LiScC in F4̄3m, cubic, uniaxial strain ε = +2% along [111]; PBE0; calculated band gap: 2.32 eV
ordered Sc₀.₅Al₀.₅N in I4₁/amd, tetragonal, pressure: 8 GPa; RS-DDH; calculated band gap: 1.89 eV
LuHBr₂ in P6₃/mmc, hexagonal; r2SCANh; calculated band gap: 4.61 eV
Ca₃Mg₃Ag₂Au₄ in Cm, monoclinic; DFT-HSE06; calculated band gap: 0.00 eV
ordered ZnSiP₀.₅As₁.₅ in C2, monoclinic, +3% equibiaxial strain in (001), other strain components zero; DFT-HSE06; calculated band gap: 1.79 eV
Ag₃NbS₃Se in R3m, rhombohedral, same cell size and shape as Ag₃VS₃Se; DFT-r2SCAN; calculated band gap: 1.77 eV
ordered Al₀.₇₅Ga₀.₂₅O in P1, triclinic, uniaxial strain ε = -1.2% along [001]; HSE12; calculated band gap: 3.73 eV
ordered ZnS₀.₅Se₀.₂₅Te₀.₂₅ in P3m1, trigonal; M11; calculated band gap: 5.99 eV
delafossite LaCuO₂ in R3̄m, rhombohedral, (0001) plane strained biaxially by -1.2%; DFT-HSE06; calculated band gap: 3.93 eV
SrNiAuZn in R3m, rhombohedral; HSE12; calculated band gap: 0.00 eV
NaAlI₄ in I4̄, tetragonal; DFT-HSE06; calculated band gap: 4.80 eV
CsRbV2N4 in F-43m, -2% uniaxial strain along [110]; DD-RSH-CAM; calculated band gap: 1.36 eV
ordered Mg₀.₂₅Zn₀.₇₅S₀.₅Te₀.₅ in Amm2, orthorhombic; DFT-HSE06; calculated band gap: 1.94 eV
BaCaIn2AsP in C2/m, on the lattice of BaCaAg2AsP; DFT-PBEsol; calculated band gap: 0.00 eV
LaInSi₂ in P3̄m1, trigonal, (112̄0) plane strained biaxially by -3%; r2SCAN+SOC; calculated band gap: 0.00 eV
HfMoS₃Te in P3m1, trigonal, (0001) plane strained biaxially by +0.8%; HSEsol; calculated band gap: 0.00 eV
YFe₂SiP in I4mm, tetragonal; HISS; calculated band gap: 0.00 eV
Pd₄AuIn in C2/m, monoclinic, pressure: 12 GPa; DFT-HSE06; calculated band gap: 0.00 eV
Pt₃Au₅ in R3̄m, rhombohedral; optB88-vdW; calculated band gap: 0.00 eV
Y₂Se₃ in Fddd, orthorhombic; DD-RSH-CAM; calculated band gap: 2.58 eV
AgSc₂AsSe₂ in I4̄m2, tetragonal, uniaxial strain ε = +3% along [100]; DFT-HSE06; calculated band gap: 1.92 eV
Rb₃Ag₃Sb₂ in R3̄m, rhombohedral; WC; calculated band gap: 1.26 eV
ordered InAs₀.₅Sb₀.₅ in P4̄m2, tetragonal; LDA (VWN); calculated band gap: 0.00 eV [measured: InAs0.5Sb0.5 (alloy, zinc blende, F-43m): band gap = 0.11 eV (film, 5 K, magneto-infrared transmission)]
CaF2 in Fm-3m, -2.25% uniaxial strain along [111], other dimensions held; DFT-HSE06; calculated band gap: 9.55 eV [measured: unstrained CaF2 (Fm-3m): band gap = 12.2 eV]